Simulation summary

[PBEsol] Cd4MgS4Te (I-4m2): formation energy from the elements = -0.7 eV/atom
[r2SCAN+rVV10] ZrTiSe4 (C2/m): volume per atom = 24 Å3/atom [experiment: ZrTiSe4 (P2/m): volume 23.13 Å³/atom (diffraction)]
[PBEsol] CdZn4O2Te3 (R3m, rhombohedral): volume per atom = 22 Å3/atom
[PBEsol] TiZrAg (I4mm, tetragonal): bulk modulus B = 118 GPa
[PBEsol] Sn4AsIBr4 (Cm, monoclinic): bulk modulus B = 17 GPa
[MS-PBEl] Na3H2At (I4/mmm, tetragonal), -1% biaxial strain in the (001) plane: ΔE vs. the undeformed cell = 0.808 meV/atom, direction-averaged in-plane stress σ_ip (positive for tension) = -0.510 GPa
[LDA] NaLiZnO2 (P3m1, trigonal): formation energy from the elements = -1.9 eV/atom
[r2SCAN] CdZn4S3Te2 (R3m, rhombohedral), -0.75% biaxial strain in the (11-20) plane: lowest zone-centre optic mode frequency (negative when imaginary) = 27.56 cm^-1
[r2SCAN+rVV10] CaLaCoCu (C2): volume per atom = 22 Å3/atom
[r2SCAN] Ba2PtH4 (I4/mmm, tetragonal), on the lattice of Sr2PtH4: average nearest-neighbor distance = 2.129 Å, mean bond length between the Ba site and its 8 nearest neighbours = 2.605 Å
[SevenNet-l3i5 (machine-learned potential)] Sb2O2S (C2/c, monoclinic) (remark: doubtful: it relaxed to a cell whose proportions differ from the given one's by over 8%): formation energy from the elements = -0.9 eV/atom
[LDA] SnGe2Si5 (Pmm2, orthorhombic): volume per atom = 22 Å3/atom
[DSH] Ga2AlSb3 (P3m1, trigonal): computed band-gap energy = 0.9 eV
[HSE06] BaSi6N8O (Imm2, orthorhombic): computed band-gap energy = 5.6 eV
[HSEsol] Ti2YS (R3m, rhombohedral): computed band-gap energy = 0.0 eV
[r2SCAN] GeMg4SeTe4 (I4/mmm, tetragonal), at 4 GPa (remark: without LO-TO splitting): highest phonon wavenumber at q = 0 (without LO–TO splitting) = 230 cm^-1
[CHGNet 0.3.0 (machine-learned potential)] chalcopyrite AgInS2 (I-42d), +4.5% shear strain between [100] and [001]: lowest zone-centre optic mode frequency (negative when imaginary) = 24.59 cm^-1
[r2SCAN] Sc2CuAl3 (Cm, monoclinic): room-temperature resistivity = 35 μΩ·cm
[N12] SrPdGe3 (I4mm): density of states within about 0.2 eV of the Fermi energy = 0.360 states/eV per atom
[HSE06+D3(BJ)] Se (P3221, trigonal): computed direct band gap = 1.989 eV [experiment: Se (β, P21/c): band gap 1.74 eV]
[HSE06] RhSc3S6 (R-3, rhombohedral): volume per atom = 20 Å3/atom
[HSE06] AgAlSe2 (P-4m2, tetragonal): formation energy from the elements = -0.7 eV/atom
[HSE06] NbZr2C (Cmcm, orthorhombic): computed band-gap energy = 0.0 eV
[HSE06] MoAl (Pmma, orthorhombic), on the lattice of MoPt: density of states within about 0.2 eV of the Fermi energy = 0.469 states/eV per atom, mean carrier speed at the Fermi energy = 5.594 10⁵ m/s